[LDA] trigonal Se (P3221), +4.5% shear strain between [1-100] and [0001] (remark: without LO-TO splitting): highest phonon wavenumber at q = 0 (without LO–TO splitting) = 203 cm^-1 [measured: unstrained Se (trigonal, P3121): highest zone-centre phonon = 29.5 meV (A1 mode, Raman)]
[PBE+D3(BJ)] S6SnW2 (P3m1, #156), under +4.5% shear between [1-100] and [11-20]: near-Fermi-level density of states (DOS, window half-width ≈ 0.2 eV) = 0.078 states/eV per atom, energy relative to the unstrained structure = 8.796 meV atom⁻¹, shear stress = 3.304 GPa
[r2SCAN] BCr (Cmcm, #63), (001) plane strained biaxially by +1.6%: cell volume per atom = 8.4 A^3/atom [measured: unstrained BCr (Cmcm): volume = 8.55 Å³/atom (diffraction)]
[rSCAN] S3SeZn4 (P-43m, #215), P = 5 GPa: cell volume per atom = 19.1 A^3/atom
[PET-OMat-S (machine-learned potential)] Cu2LiNi (P4/mmm, #123) (remark: without LO-TO splitting): highest phonon wavenumber at q = 0 (without LO–TO splitting) = 435 cm^-1
[PBE] BaCoSnS4 (I-4): cell volume per atom = 28.0 A^3/atom
[PBE] SbScSe4Sn, sheet (remark: doubtful): valence band maximum below the vacuum level = 4.98 eV
[PBEsol] N4PSc4Ti (Cm, #8), -4.5% (100) biaxial strain, out-of-plane dimension fixed: near-Fermi-level density of states (DOS, window half-width ≈ 0.2 eV) = 0.201 states/eV per atom, energy relative to the unstrained structure = 75.75 meV atom⁻¹, avg. in-plane stress (+ = tension) = -24.29 GPa
[r2SCAN] Mo6PtRh (P4/mmm, #123): ρ_calc = 11.85 g/cm³, nearest-neighbor distance averaged over all atoms = 2.778 angstrom, length of lattice vector a = 3.941 angstrom, c-axis lattice parameter = 7.879 angstrom, average nearest-neighbor distance at the 12-coordinate Mo site = 2.787 angstrom
[PET-OMAD-S (machine-learned potential)] Si4Ta2TiZr (Pmm2, #25) (remark: doubtful: it relaxed to a cell whose proportions differ from the given one's by over 8%): modulus of rigidity (Hill average) = 62.53 GPa, Young's modulus (Voigt–Reuss–Hill average) = 164.6 GPa, Poisson's ratio (Voigt–Reuss–Hill average) = 0.316, longitudinal sound velocity vl (polycrystalline) = 5.388 km s⁻¹, vt (polycrystal) = 2.796 km s⁻¹, elastic Debye temperature θD = 370.4 K
[PBE] Ga3InO6 (Cm, #8): theoretical direct band gap = 1.703 eV [measured: In0.5Ga1.5O3 (alloy, monoclinic beta-Ga2O3 type (dominant), C2/m): band gap = 4.55 eV (film)]
[PBEsol] O3PbTi (Pm-3m, #221), at the lattice parameters of PbHfO3: theoretical direct band gap = 1.692 eV